First-principles data

Crystal  Space group  System  Functional  Result  experiment
CdAl4Sb4S  #160  -  r²SCAN+rVV10  enthalpy of formation -0.4 eV/atom  -
LiCu2SbS4  #121  -  the study of doping limits (r²SCAN, against HSE06's band edges)  n-type doping limit (E_CBM − EF) 0.18 eV; p-type doping limit above the VBM -0.49 eV  -
Ag2W2O7  #2  neutral O vacancy (V_O), oxygen chemical potential at its upper limit  r²SCAN  formation energy 4.5 eV  -
keutschite (AgCu2AsS4)  -  F interstitial (F_i)  the study of a defect (r²SCAN, against HSE06's band edges, with one trapped carrier's self-interaction removed)  ΔEf of the defect at midgap under optimal growth conditions for its formation 1.44 eV; formation energy of the interstitial with the Fermi level at midgap, referenced to the pure element -1.41 eV  -
Y8V7O28(PO4)  #82  -  B3LYP  theoretical density 4.66 g/cm3; energy relative to competing phases 63 meV atom⁻¹  -
YZnSn  #194  (10-14) slab  r²SCAN  work function φ 4.2 eV  -
CuZn2InSe4  I-42m  -  r²SCAN  electronic part of the relative permittivity at the r²SCAN level 8.04  -
MgZn2Se3  #9  (010) slab  r²SCAN+rVV10  semi-local DFT electron affinity (EA) 3.85 eV; ionisation energy I at the semilocal level 6.16 eV  -
BiScS3  #62  pH: 7  a Pourbaix diagram (r²SCAN+rVV10, with tabulated energies of ions and oxides)  aqueous decomposition free energy ΔG_pbx at 1.23 V and pH 7 5.04 eV/atom; atomic fraction lost to dissolution or gas evolution at pH 7 and 1.23 V (excluding O and H) 50 %; Pilling–Bedworth ratio for the O-containing solids formed at pH 7 and 1.23 V 0.8  -
La3YO6  #206  neutral O vacancy (V_O), oxygen chemical potential at its upper limit  HSE  formation energy 6.4 eV  -
Sn7RuW8O32  C2  -  r²SCAN  maximum local magnetic moment 2.64 μB; μ0M 0.00 T; energy by which FM order is favored over the best competing order -2 meV per magnetic atom  -
K2ZnSnTe4  #121  -  the study of doping limits (r²SCAN+rVV10, against HSE06's band edges)  n-type doping limit (E_CBM − EF) -0.27 eV; p-type doping limit above the VBM 0.23 eV  -
CaPd2Au3  #191  (0001) slab  the study of adsorption in the RPA (on RPBE's orbitals and structures)  RPA site-preference energy of CO (top minus best other site) 0.09 eV  -
chalcopyrite LiInSe2  I-42d  -  DD-RSH-CAM with spin-orbit coupling  theoretical band-gap energy 3.1 eV  LiInSe2 (Pna21): band gap 2.83 eV (300 K, UV-vis-NIR transmission)
TaBeZn  Imma  (013) surface  r²SCAN  specific surface energy 2.5 J/m²  -
olivine-type CaYGaO4  -  -  r²SCAN  shear elastic modulus 60 GPa; tensile modulus 156 GPa  -